Calculated properties

GGA-PBEsol run on Cs5Rb3Te4 (Pm) finished: hole mass (harmonic mean over directions) = 1.199 m_e, shear modulus (Hill average) = 3.98 GPa, Young's modulus (Hill average) = 10.71 GPa, highest zone-centre vibration of the computed cell = 93.54 cm⁻¹, energy of mixing from Cs2Te and Rb2Te in the Pnma structure = -0.530 meV/atom, Poisson's ratio (Hill average) = 0.344
GGA-PBEsol run on lanthanum palladium zinc oxide (La2PdZnO6) (R-3) finished: formation energy = -2.25 eV/atom
GGA-PBEsol run on mercury gallium lead bromide (HgGa2PbBr4) (C2/m) finished: lowest optical phonon at the zone centre (negative if imaginary) = 12.57 cm⁻¹
HSE run on Sr2CN2BrI (Cm) finished: computed smallest direct gap = 5.376 eV
GGA-PBEsol run on Rb2AuAs (Cmcm), on the lattice of Cs2AuAs (remark: doubtful) finished: mean electronic relative permittivity = 6.926, long-wavelength refractive index (mean over directions) = 2.632
r²SCAN run on ordered Cs0.5K0.5HS (Pm) finished: shortest distance from S to its first shell of neighbours = 1.344 Å, longest distance from S to its first shell of neighbours = 1.345 Å
CAM-B3LYP run on ZnSiN2 (R3m), at 3 GPa finished: computed band gap = 5.47 eV
HSE06+BSE run on AlBN2 (P-4m2), -0.75% biaxial strain in the (110) plane finished: refractive index at 589 nm with excitons = 2.250
GGA-PBEsol run on NbRh2Zn (P4/mmm), on the lattice of MoRh2Zn finished: resistivity times mean free path, ρλ (in the basal plane) = 6.065 10⁻¹⁶ Ω m², resistivity times mean free path, ρλ (along c) = 6.510 10⁻¹⁶ Ω m²
GGA-PBEsol run on scandium zirconium oxide (Sc4ZrO4) (I4/m) finished: lowest optical phonon at the zone centre (negative if imaginary) = 176.6 cm⁻¹, resistivity from phonons at 300 K (in the basal plane) = 29.19 μΩ cm, resistivity from phonons at 300 K (along c) = 55.86 μΩ cm, electron-phonon coupling constant λ = 0.549, electrons' mean free path at 300 K = 3.902 nm
PET-OMat-S (machine-learned potential) run on Mg2ZnBN3 (P63/mmc) finished: lowest optical phonon at the zone centre (negative if imaginary) = 42.42 cm⁻¹
GGA-PBEsol run on Y-Pd-Cu compound YPdCu4 (R3m) (remark: without LO-TO splitting) finished: highest zone-center phonon = 318 cm-1
WC run on magnesium zinc oxide (MgZn2O3) (I4/mmm) finished: volume = 9.7 Å³/atom
Stillinger-Weber (force field) run on Cd5HgSe2Te4 (C2) finished: bulk modulus = 46 GPa
rVV10 run on WReSSe3 (Pmn2_1) finished: formation energy = -0.36 eV/atom
RS-DDH run on yavapaiite-type SrGeP2O8 (C2/m), +1% uniaxial strain along [010], other dimensions held finished: computed smallest direct gap = 8.333 eV
B3LYP run on indium aluminum selenide (InAlSe3) (R3c) finished: computed band gap = 1.25 eV
GGA-PBEsol run on Ca-La-Zn compound CaLaZn (Cm) (remark: doubtful: it relaxed to a cell whose proportions differ from the given one's by over 8%) finished: volume = 28.9 Å³/atom
GGA-PBEsol run on V-Pt-Cd compound V6PtCd (Pm-3) finished: longitudinal speed of sound in a polycrystal = 5.909 km/s, transverse speed of sound in a polycrystal = 3.104 km/s, elastic Debye temperature = 429.9 K
PET-MAD-S 1.6 (machine-learned potential) run on Hf-Rh-Pd compound Hf4RhPd (P4/mmm) finished: shear modulus (Hill average) = 44.21 GPa, Young's modulus (Hill average) = 118.7 GPa, elastic constant C11 = 174.5 GPa, elastic constant C12 = 106.8 GPa, elastic constant C13 = 110.4 GPa, elastic constant C33 = 136.3 GPa
GGA-PBEsol run on TaTi3CN (Cm) finished: lowest optical phonon at the zone centre (negative if imaginary) = 167.3 cm⁻¹
r²SCAN run on HfThSi2O8 (I-4m2) finished: volume = 12.1 Å³/atom
HSE run on ordered Ga0.25Al0.75P0.75Sb0.25 (Amm2), on the lattice of GaAl3P3As finished: computed smallest direct gap = 0.955 eV
GGA-PBEsol run on Ba2CaWO6 (C2/m), +2% uniaxial strain along [001] finished: volume = 14.7 Å³/atom [measured: unstrained Ba2CaWO6 (I4/m): volume = 14.76 Å³/atom (diffraction)]